Simulation summary

ordered AgGaSe1.5S0.5 (C2, #5) | GGA-PBEsol (remark: doubtful) | computed E_gap: 0.43 eV
In2 N4 Sc1 Y1 (Pmm2, #25) | GW (G0W0@PBEsol) | computed E_gap: 1.99 eV
MgZn2O3 (C2/m) | DFT-LDA | computed E_gap: 1.62 eV [expt.: MgZn2O3 (alloy, P63mc): band gap = 3.99 eV (film, optical transmission)]
Bi1 In1 Ir1(110) surface (F-43m, #216), 6.8 Å thick layer | GGA-PBEsol | computed E_gap: 0.00 eV